Computed values

Ge1 S1, sheet, uniaxially strained by -1.5% along a shortest lattice vector | HSE06@PBE | theoretical minimum direct band gap 2.565 eV
monoclinic Ge1 O7 Si1 Y2 (Cm, #8), -1.5% [001] uniaxial strain | DFT-PBE | ΔE vs. the undeformed cell 1.131 meV atom⁻¹ | tension-positive uniaxial stress -1.597 GPa
CdMnS2 (Cm) | PET-OMat-S (machine-learned potential) | enthalpy of formation -0.60 eV per atom
Cs5RbI6 (P2/m) | AM05 | electron effective mass m* 0.30 m_e
SnSiO4 (F-43m) | DFT (LDA) (remark: without LO-TO splitting) | ω$_{max}$(Γ) 1085 1/cm
monoclinic ordered Cd$_{0.25}$Zn$_{0.75}$O (Cm, #8) | DFT-PBE | theoretical energy gap 0.36 eV [observed: Cd0.25Zn0.75O (alloy, P63mc): band gap 2.46 eV (film, near-band-edge luminescence)]
tetragonal Co4 Fe1 Ni3 (P-4m2, #115) | MEAM (force field) | arithmetic mean of the Voigt and Reuss shear moduli 86.24 GPa | Hill-averaged Young's modulus 225.9 GPa | elastic stiffness coefficient c$_{11}$ 282.9 GPa | elastic stiffness coefficient c$_{12}$ 155.9 GPa | elastic stiffness coefficient c$_{13}$ 154.4 GPa | elastic stiffness coefficient c$_{33}$ 283.2 GPa
B82 Ni$_2$In | DFT-r2SCAN | enthalpy of formation -0.02 eV per atom